DFT results

As measured, Cu2ZnSnSe4 (I-4) has a band gap of 0.93 eV (tetragonal (kesterite or stannite), 300 K, spectroscopic ellipsometry). DFT (r2SCAN) gives kesterite copper zinc tin selenide [I-4, #82] (remark: doubtful: the gap is so narrow that the bands may be crossed or inverted) a calculated energy band gap of 0.07 eV. DFT (LDA) predicts that TiPtSi [Pnma, #62] has a calculated energy band gap of 0.00 eV. r2SCAN+SOC gives ZrPd5Ga [P4/mmm, #123] a N(E) within ~0.2 eV of EF of 0.162 states/eV per atom. PET-OMAD-S (machine-learned potential) predicts that Au2In3Sn [R3m, #160] has a C44 of 12.63 GPa, a Hill-averaged Poisson ratio of 0.414, a vL (polycrystal) of 2.895 km s⁻¹, a polycrystalline transverse sound velocity of 1.107 km s⁻¹ and a Debye temperature from elastic constants of 130.3 K. DFT (r2SCAN) gives SrSn2Ge2 [P-3m1, #164] a ρ(300 K) of 34.0 μΩ·cm. Experiment gives MnV2O6 (C2/m) a volume of 11.39 Å³/atom (diffraction). r2SCAN+rVV10 predicts that brannerite-type manganese(II) metavanadate [C2/m, #12] has a volume of 10.9 Å^3/atom. PET-MAD-S 1.6 (machine-learned potential) gives BaSr5SPo3Te2 [Cm, #8] (remark: without LO-TO splitting) a highest Γ-point phonon frequency of 173 cm^-1. PET-MAD-S 1.6 (machine-learned potential) predicts that Mg2Cd3ZnSe6 [P-4m2, #115] has a volume of 26.9 Å^3/atom. DFT-PBEsol gives Pd2AuIn [P4/mmm] a N(E) within ~0.2 eV of EF of 0.176 states/eV per atom, an average Fermi velocity of 6.343 10⁵ m/s, an isotropic shear modulus μ (Hill approximation) of 62.40 GPa, a Young's modulus (Voigt–Reuss–Hill average) of 166.5 GPa, a C11 of 229.6 GPa and a C12 of 127.0 GPa. hybrid DFT (HSE06) gives In3Ga2P2Sb3 [R3m, #160] a volume of 28.9 Å^3/atom. MACE-MPA-0+D3(BJ) (machine-learned potential) gives Sc2GeS4 [R-3m, #166] a C44 of 0.64 GPa and a Hill-averaged Poisson ratio of 0.429. MACE-MPA-0+D3(BJ) (machine-learned potential) predicts that Mg2BrI3 [Pm, #6] (uniaxial [010] strain of -3%) has an energy relative to the unstrained structure of 4.582 meV per atom and a stress along the uniaxial loading direction (positive for tension) of -1.542 GPa. r2SCAN+D3(BJ) predicts that HfZrS4 [C2/m, #12] has a calculated energy band gap of 1.15 eV. r2SCAN+rVV10 predicts that MgNi2Ga [P63/mmc] has a ΔEf of -0.26 eV atom⁻¹. DFT-PBEsol predicts that SnGe7C2 [I-4m2] (+2% biaxial strain in the (100) plane) (remark: doubtful) has a N(E) within ~0.2 eV of EF of 0.295 states/eV per atom. PET-OMat-S (machine-learned potential) predicts that CsCo2P2 [I4/mmm, #139] (uniaxial [001] strain of -1.6%) has a softest optical mode frequency at q = 0 (negative if unstable) of 70.97 cm^-1. DFT-PBEsol predicts that silver(I) metaphosphate [C2/m, #12] (in the AgAsO3 lattice) has a calculated Eg^dir of 0.561 eV. DFT (r2SCAN) predicts that Nb2W2RuC5 [P3m1] has a N(E) within ~0.2 eV of EF of 0.340 states/eV per atom. DFT (r2SCAN) predicts that Rh2PdSn [I4/mmm, #139] has a ρ(300 K) of 28.0 μΩ·cm. hybrid DFT (HSE06) predicts that HgZn4Te5 [I-4m2] has a calculated Eg^dir of 1.532 eV. HSE06+D3 gives montroydite (mercury monoxide) [Pnma, #62] (strained +3.38% in shear between [100] and [001]) a softest optical mode frequency at q = 0 (negative if unstable) of 37.09 cm^-1. DFT (LDA) gives Ti2Co3NiAl6 [I4mm, #107] (remark: doubtful: it includes the strain energy of another functional's geometry) a mixing enthalpy with respect to P4/mmm TiNi2Al3 and P4/mmm TiCo2Al3 of 6.712 meV per atom. hybrid DFT (HSE06) gives zincblende magnesium selenide (biaxially strained by +1.5% in the (111) plane) a volume of 26.7 Å^3/atom. MACE-MPA-0 (machine-learned potential) gives Sc2AuGa3 [P3m1, #156] a softest optical mode frequency at q = 0 (negative if unstable) of 85.90 cm^-1.